Computed values

With r²SCAN, we obtain for KCr24S36 (P-3m1) a shear modulus G of 16 GPa and an E-modulus of 40 GPa.
When B6O (R-3m) is measured, the shear modulus is 198 GPa (ceramic, 298 K, with <1% B2O3, extrapolated to zero porosity) and the Young's modulus is 484 GPa (polycrystal, 99% dense, pulse-echo ultrasound). With r²SCAN, we obtain for B6O (R-3m) a shear modulus G of 220 GPa and an E-modulus of 504 GPa.
Calculations on Bi2ZnV2O9 (Cmc21) with r2SCAN+rVV10 yield a shear modulus G of 45 GPa and an E-modulus of 107 GPa.
With r²SCAN, we obtain for TaPtAl (F-43m) a shear modulus G of 88 GPa and an E-modulus of 229 GPa.
With LDA, we obtain for Th2NiN (Cmcm) a shear modulus G of 43 GPa and an E-modulus of 116 GPa.
Calculations on Hf2Zr2TiC3N2 (P-6m2) with r²SCAN yield a shear modulus G of 156 GPa and an E-modulus of 387 GPa.
With r²SCAN, we obtain for Pd6InBi11 (C2) a shear modulus G of 19 GPa and an E-modulus of 54 GPa.
With r²SCAN, we obtain for Na2CrGe8Te11 (P1) a shear modulus G of 14 GPa and an E-modulus of 37 GPa.
With r2SCAN+rVV10, we obtain for SrScRh3Sn2 (P4/nmm) a shear modulus G of 49 GPa and an E-modulus of 123 GPa.
With r²SCAN, we obtain for Ca16Pt7 (Fm-3m) a shear modulus G of 16 GPa and an E-modulus of 42 GPa.
Calculations on LiMoN2 (R3m) with r²SCAN yield a shear modulus G of 80 GPa and an E-modulus of 208 GPa.
With r2SCAN+rVV10, we obtain for Ba3SnS5 (P4/ncc) a shear modulus G of 23 GPa and an E-modulus of 58 GPa.
With r²SCAN, we obtain for La2ScZrN4 (Pmma) a shear modulus G of 106 GPa and an E-modulus of 264 GPa.
With PBEsol, we obtain for Li2NiGa (F-43m) a shear modulus G of 39 GPa and an E-modulus of 100 GPa.
With r²SCAN, we obtain for Sc2Ti2Cu2C3 (P-3m1) a shear modulus G of 74 GPa and an E-modulus of 188 GPa.
In the lab, Bi2O2Se (I4/mmm) shows a Young's modulus of 59.9 GPa. Calculations on Bi2O2Se (I4/mmm) with r2SCAN+rVV10 yield a shear modulus G of 33 GPa and an E-modulus of 89 GPa.